Computed values

Compound & Space group & System & Functional & Remark & Result & lab value \\
\hline
MoCoNi2 & - & (001) film, about 8 Å thick ({0001} on the underlying hexagonal axes), with Ir for the outermost Co & GGA-PBEsol & - & density of electronic states g(E) within roughly 0.2 eV on either side of the Fermi level 0.868 states/eV per atom & - \\
(11-20) GaZnMg surface & P-6m2 & 10.8 Å film & HSEsol & doubtful: it includes the strain energy of another functional's geometry & E_surf 0.95 J m⁻² & - \\
MoSnO4 & I41md & - & HSE & not the ground state & net spin moment 0.33 μB/atom & - \\
(010) WP2 surface & C2/m & 9.4 Å film & r²SCAN & - & density of electronic states g(E) within roughly 0.2 eV on either side of the Fermi level 0.405 states/eV per atom & - \\
(110) CoPd2K2S4 surface & Fmmm & 7.9 Å film & HSE & - & ionization potential 4.70 eV & - \\
ReLi2O3 & R-3c & Cr(Re), 1 in 8 & r²SCAN & doubtful & largest local magnetic moment (spin contribution) 2.692 μ_B & - \\
Cs2Al2As2O9 & P-1 & - & HSE & - & calculated widest band gap in the vicinity of the Fermi level 5.912 eV; calculated HOMO-LUMO gap 5.912 eV & - \\
Nb2TaHfS8 & C2/m & two-dimensional structure, 2 layers & LDA & - & density of electronic states g(E) within roughly 0.2 eV on either side of the Fermi level 0.386 states/eV per atom & - \\
AgRuLa2C & P4/mmm & Mg(Ag), 1 in 6 & r²SCAN & - & substitution energy E_sub 0.44 eV & - \\
TeAsCl & P63mc & - & HSE06+D3(BJ) & doubtful: it includes the strain energy of another functional's geometry & E_f -0.32 eV per atom & - \\
(010) ZrInAgTe3 surface & P21/m & 10.2 Å film & r²SCAN & - & E_surf 0.36 J m⁻² & - \\
(110) rock salt LiI surface & - & 6.3 Å film & HSE & - & conduction band minimum below the vacuum level 2.02 eV & LiI (Fm-3m): electron affinity 1.4 eV \\
InBi3Sb2Te9 & - & neutral V(Te) (site 7 of 9) in a sheet, 30-atom cell & r²SCAN & - & conduction band minimum below the vacuum level 4.50 eV & - \\
Ti2Ta2AlC3 & P3m1 & N substituting for C (site 2 of 6), 4.17% N & HSE & - & density of electronic states g(E) within roughly 0.4 eV on either side of the Fermi level 0.222 states/eV per atom & - \\
(110) Cu2ScY surface & P4/mmm & 7.0 Å film & r2SCAN+SOC & doubtful: it includes the strain energy of another functional's geometry & E_surf 1.28 J m⁻² & - \\
PbCa2O4 & Fmmm & - & B1WC & - & calculated energy band gap 2.70 eV & PbCa2O4 (orthorhombic, Pbam): band gap 2.94 eV (powder) \\
NiRhScSi3 & C2/m & Ga(Si) (3-fold site), 1 in 24 & r²SCAN & - & cell length a 5.525 angstrom; b lattice parameter 5.526 angstrom; cell parameter along the c axis 12.04 angstrom; average distance from the impurity site to the 3 nearest atoms 2.355 angstrom; volume change per atom 0.413 % & - \\
ordered ZnSe0.5Te0.375S0.125 & R3m & - & AM05 & doubtful: it includes the strain energy of another functional's geometry & mixing energy relative to Zn2SeTe and Zn2SeS in the R3m structure 10.93 meV/atom & - \\
wurtzite MgTe & - & Ir(Mg), 4.17% Ir & r2SCANh & - & calculated widest band gap in the vicinity of the Fermi level 1.777 eV; calculated HOMO-LUMO gap 1.777 eV; net magnetic moment of the simulation cell (spin only) 3 μ_B; largest local magnetic moment (spin contribution) 1.746 μ_B & undoped MgTe (β, wurtzite, P63mc): band gap 3.49 eV (direct) \\
PtFe4Hf & F-43m & Ti(Hf), 1 in 4 & PBEsol+DMFT & - & largest lasting magnetic moment of any d shell in the paramagnetic regime 1.424 μ_B; maximum instantaneous local moment of a d shell 2.175 μ_B & - \\
In2SSe2 & C2/m & - & HSE06+D3(BJ) & - & conduction-band effective mass 0.16 m_0 & - \\
MnP-type MoAs & - & - & optPBE-vdW & - & average volume per atom 16.8 Å^3/atom & - \\
Ga9La3Mg2 & C2/m & neutral V(La) (next to 14 Ga and 2 Mg), 28-atom cell, from the pure elements & r²SCAN & - & E_form 2.88 eV & - \\
Ge3SeTe2 & P3m1 & (11-20) surface, 10.2 Å film & LAK & - & ionization potential 4.87 eV & - \\